## actinium aluminum iodide AcAlI (P-3m1)
rev-vdW-DF2 results
energy of formation: -1.0 eV/atom

## Sr3Sc3(BO3)5 (R3)
r2SCAN results
energy of formation: -3.2 eV/atom

## Br2NbO (C2)
PBE results
energy of formation: -1.6 eV/atom

## AuOBr (P21/c)
r2SCAN+D4 results
energy of formation: -0.1 eV/atom

## KAuBr2 (Pnma)
r2SCAN+rVV10 results
energy of formation: -1.0 eV/atom

## magnesium vanadium oxide MgV2O4 (Imma)
r2SCAN+U results
energy of formation: -2.6 eV/atom

## Li2N5O5V8 (P-6m2)
r2SCAN results
energy of formation: -1.9 eV/atom

## molybdenum nickel phosphide MoNiP (Pnma)
PBE results
energy of formation: -0.5 eV/atom

## sodium palladium fluoride Na2PdF4 (I4/mmm)
r2SCAN+rVV10 results
energy of formation: -2.1 eV/atom

## beryllium aluminum oxide BeAl2O4 (Fd-3m)
PBE0 results
energy of formation: -3.0 eV/atom
expt.: BeAl2O4 (chrysoberyl, Pnma): formation enthalpy = -2300.8 kJ/mol (298.15 K)

## Cu2GeSe3 (C2)
r2SCAN results
energy of formation: -0.2 eV/atom
expt.: Cu2GeSe3 (Cc): formation enthalpy = -173.9 kJ/mol (powder, 298 K, EMF with a solid Cu+ electrolyte)

## chalcopyrite As2CdGe
r2SCAN results
energy of formation: -0.2 eV/atom
expt.: formation enthalpy = -64.8 kJ/mol, or -0.168 eV/atom